Simulation summary

Within r2SCAN, Sn2InLiP4 (space group I-4, no. 82) is found to have a V/N of 24 Å³ per atom.
Within HSE06, MgZnNi3O8 (space group R-3m) is found to have a V/N of 11 Å³ per atom.
Within r2SCAN, VRhO4 (space group Cmcm, no. 63) is found to have a V/N of 12 Å³ per atom.
Within LDA, Al4GaB6 (space group R-3m, no. 166) is found to have a V/N of 10 Å³ per atom.
BeMg4Si10O25 (space group Ccc2, no. 37) was studied in r2SCAN, where its V/N equals 14 Å³ per atom.
Re2C (space group P6_3/mmc, no. 194) was studied in r2SCAN+rVV10, where its V/N equals 12 Å³ per atom.
Al2Ca3Si2Te2 (space group R-3m, no. 166) was studied in HSE06, where its V/N equals 26 Å³ per atom.
VRuO4 (space group I4_1md, no. 109) was studied in r2SCAN, where its V/N equals 10 Å³ per atom.
PtSi2 (space group Pa-3, no. 205) was studied in r2SCAN, where its V/N equals 17 Å³ per atom.
Within r2SCAN, V2Ba2TlCsO8 (space group P3, no. 143) is found to have a V/N of 19 Å³ per atom.
Within r2SCAN, AcSbO3 (space group R3c) is found to have a V/N of 18 Å³ per atom.
Within r2SCAN+U, Cr4CoBeO8 (space group F-43m, no. 216) is found to have a V/N of 10 Å³ per atom.
Within r2SCAN, In2AgAsS2 (space group Cmc2_1, no. 36) is found to have a V/N of 26 Å³ per atom.
Within r2SCAN, Ru3Ti2Sc (space group P4/mmm, no. 123) is found to have a V/N of 15 Å³ per atom.
CuAgBaSiTe4 (space group I-4, no. 82) was studied in r2SCAN, where its V/N equals 31 Å³ per atom.
Within r2SCAN, Sn3ZrO8 (space group Immm, no. 71) is found to have a V/N of 12 Å³ per atom.
Within r2SCAN, Ag4Zn (space group I4/m) is found to have a V/N of 17 Å³ per atom.
Al3Li (space group I4/mmm, no. 139) was studied in r2SCAN, where its V/N equals 16 Å³ per atom.
Within r2SCAN, TaCu2AgSe4 (space group P-42m, no. 111) is found to have a V/N of 25 Å³ per atom.
MgK4P14 (space group P2/c, no. 13) was studied in LAK, where its V/N equals 28 Å³ per atom.
Os2ScSb (space group Fm-3m, no. 225) was studied in r2SCAN, where its V/N equals 16 Å³ per atom.
Within r2SCAN+D4, ordered WSe0.5S1.5 (space group P6_3/mmc, no. 194) is found to have a V/N of 19 Å³ per atom.
Sn3Al2F12 (space group P-3m1, no. 164) was studied in r2SCAN, where its V/N equals 14 Å³ per atom.
HfPd6O8 (space group Fm-3m, no. 225) was studied in r2SCAN, where its V/N equals 14 Å³ per atom.
LiCaTiTaO6 (space group P21) was studied in r2SCAN, where its V/N equals 11 Å³ per atom.
Within r2SCAN+U, NiTe2O5 (space group C2/c) is found to have a V/N of 14 Å³ per atom. Experiment gives NiTe2O5 (Pnma) a volume of 14.20 Å³/atom (diffraction).
Within vdW-DF-cx, LuSe2 (space group Immm) is found to have a V/N of 23 Å³ per atom.
Within r2SCAN, CeN (space group P6_3mc, no. 186) is found to have a V/N of 20 Å³ per atom. In experiments on CeN (Fm-3m), the volume is 15.73 Å³/atom (diffraction).
Within r2SCAN, Zr13Mg4O30 (space group P1, no. 1) is found to have a V/N of 12 Å³ per atom.
Co5Ta2Ti3Li3Ge5 (space group C2, no. 5) was studied in r2SCAN+rVV10, where its V/N equals 13 Å³ per atom.
Within r2SCAN, BeNbZrB3 (space group P3m1, no. 156) is found to have a V/N of 10 Å³ per atom.
In5CuK4Se10 (space group P-1, no. 2) was studied in r2SCAN+rVV10, where its V/N equals 28 Å³ per atom.